1. CaZn2As2 [P-3m1]: DFT-r2SCAN band gap at 300 K in r2SCAN 0.79 eV
2. In2Si2O7 (indium disilicate) [C2/m]: DFT-r2SCAN band gap at 300 K in r2SCAN 2.74 eV
3. shandite-type SnInCo3S2: DFT-r2SCAN band gap at 300 K in r2SCAN 0.20 eV
4. RuTe2 (ruthenium ditelluride) [Pa-3]: DFT-r2SCAN band gap at 300 K in r2SCAN 0.18 eV [experiment: band gap = 0.39 eV (single crystal, optical absorption)]
5. Zn8Se7S [F-43m]: DFT-r2SCAN band gap at 300 K in r2SCAN 1.74 eV
6. Y6MoO12 [R-3]: DFT-r2SCAN band gap at 300 K in r2SCAN 1.61 eV
7. CuYOSe [P4/nmm]: DFT-r2SCAN band gap at 300 K in r2SCAN 1.55 eV [experiment: optical gap = 2.58 eV (polycrystal, bulk)]
8. SnS2 (tin(IV) sulfide) [Fd-3m]: DFT-r2SCAN band gap at 300 K in r2SCAN 1.30 eV [experiment: SnS2 (CdI2 type, P-3m1): band gap = 2.22 eV (single crystal, 300 K, indirect, allowed transitions, optical absorption)]
9. scheelite-type hafnium germanate: DFT-r2SCAN band gap at 300 K in r2SCAN 4.26 eV
10. CaCu2S2 [P-3m1]: DFT-r2SCAN band gap at 300 K in r2SCAN 1.46 eV
11. BaGeO3 (barium germanate) [P212121]: DFT-r2SCAN band gap at 300 K in r2SCAN 3.49 eV
12. GaP (gallium(III) phosphide): DFT-r2SCAN band gap at 300 K in r2SCAN 1.72 eV [experiment: band gap = 2.27 eV (zincblende, 300 K, indirect)]
13. CdMg2S3 [Fdd2]: DFT-r2SCAN band gap at 300 K in r2SCAN 2.70 eV
14. MgO2 (magnesium peroxide) [Pa-3]: DFT-r2SCAN (remark: The zero-point shift is larger than 1.5 eV, far beyond any that we have tested, so it's doubtful) band gap at 300 K in r2SCAN 2.58 eV [experiment: MgO2 (Pa-3): optical gap = 4.41 eV (nanostructure, UV-Vis absorption)]
15. Li6WN4 [P42/nmc]: DFT-r2SCAN band gap at 300 K in r2SCAN 3.02 eV
16. RhScZnO4 [Imma]: DFT-r2SCAN band gap at 300 K in r2SCAN 0.81 eV